[HISS] Ti2GaO [R3m]: average volume per atom = 12.5 Å^3/atom
[HSEsol] ZrSiO4 [I41/amd]: average volume per atom = 10.7 Å^3/atom; vs observed: volume = 10.90 Å³/atom (diffraction)
[GGA-PBEsol] Ti4B3C [Cm]: average volume per atom = 10.0 Å^3/atom
[PET-MAD-S 1.6 (machine-learned potential)] Ra2YMoO6 [Fm-3m], (001) in-plane biaxial strain of -0.75%: average volume per atom = 15.2 Å^3/atom
[PET-OMAD-S (machine-learned potential)] KRb3Pt2H4 [P-4m2]: average volume per atom = 25.4 Å^3/atom
[r²SCAN+rVV10] Ca2Pb3O8 [C2/m], under an applied pressure of 15 GPa: average volume per atom = 13.5 Å^3/atom
[r²SCAN+rVV10] CsAgMgTe2 [I-4m2], -1.5% strain applied along the [100] axis: average volume per atom = 32.7 Å^3/atom
[r2SCAN meta-GGA] Hf2MoIn [P4/mmm], under an applied pressure of 4 GPa: average volume per atom = 19.4 Å^3/atom
[DFT-LDA] 2H-NbS2 [P63/mmc], +2% strain applied along the [11-20] axis: average volume per atom = 17.8 Å^3/atom
[HSE06+D3(BJ)] Nb4Se7S [R3m]: average volume per atom = 20.1 Å^3/atom
[OFR2] GaAlB2P4 [Amm2]: average volume per atom = 15.7 Å^3/atom
[r2SCAN meta-GGA] Li2LaYSe4 [P2/m]: average volume per atom = 24.7 Å^3/atom
[PET-MAD-S 1.6 (machine-learned potential)] La2CuAuZn4Ge2 [Amm2]: average volume per atom = 19.4 Å^3/atom
[r2SCAN meta-GGA] FrK2I2Cl [Cm]: average volume per atom = 44.9 Å^3/atom
[GGA-PBEsol] In2GaAsP2 [I-4m2]: average volume per atom = 24.4 Å^3/atom
[r2SCAN meta-GGA] AuCu4Sn3 [Pmm2]: average volume per atom = 18.0 Å^3/atom
[DFT-LDA] WC-type MoC, (10-10) in-plane biaxial strain of +2%: average volume per atom = 10.3 Å^3/atom
[PBEsol+D3(BJ)] CsRb3AuICl2 [Pm]: average volume per atom = 38.6 Å^3/atom
[HISS+SOC] Y3AsTe2 [P-3m1], -0.75% biaxial strain in the (0001) plane: average volume per atom = 27.2 Å^3/atom
[r2SCAN meta-GGA] AlPdGa [P-6m2]: average volume per atom = 15.3 Å^3/atom
[r2SCAN meta-GGA] SrAg2Ge2 [I4/mmm]: average volume per atom = 21.5 Å^3/atom; vs observed: volume = 21.49 Å³/atom (diffraction)
[rVV10] InAlS3 [Cmc21]: average volume per atom = 22.9 Å^3/atom
[r²SCAN+D3(BJ)] Lu3ScC2F4 [Cm]: average volume per atom = 14.3 Å^3/atom
[PET-OMAD-S (machine-learned potential)] W2IrRh [Cmmm]: average volume per atom = 14.6 Å^3/atom